Simulation summary

L12 Pt3Mn, spins up-up-down-down | DFT-r2SCAN | magnetization M 0.00 μ_B/atom; vs observed: Pt3Mn (Pm-3m): saturation moment per atom 1.01 μB
HgSb2SeSCl2 in #8 | r²SCANh | calculated VBM–CBM gap 1.34 eV
Re5Si in #65 | WC | calculated VBM–CBM gap 0.00 eV
Ag2Ge3 in #194 | rVV10 | mean atomic volume 20.9 Å3/atom
Pd8Te in I4/mmm, +2.25% uniaxial strain along [110] | DFT-PBEsol | mean atomic volume 15.2 Å3/atom
ZnAg2SiS4 in #7, -1.5% uniaxial strain along [010] | SCAN+rVV10 | calculated direct gap E_g,dir 2.233 eV; vs observed: unstrained ZnAg2SiS4 (monoclinic, Pc): band gap 3.28 eV (direct)
L12 Pd3Ti, +2.4% biaxial strain in the (111) plane, other dimensions held | DFT-PBEsol (remark: doubtful: the average over energy may be far from the value at the Fermi level itself, and can even change the other way) | density of states within about 0.2 eV of the Fermi energy 0.652 states/eV per atom | mean carrier speed at the Fermi energy 1.911 10⁵ m/s
InAlPBi in P3m1 | AM05 | mean atomic volume 28.7 Å3/atom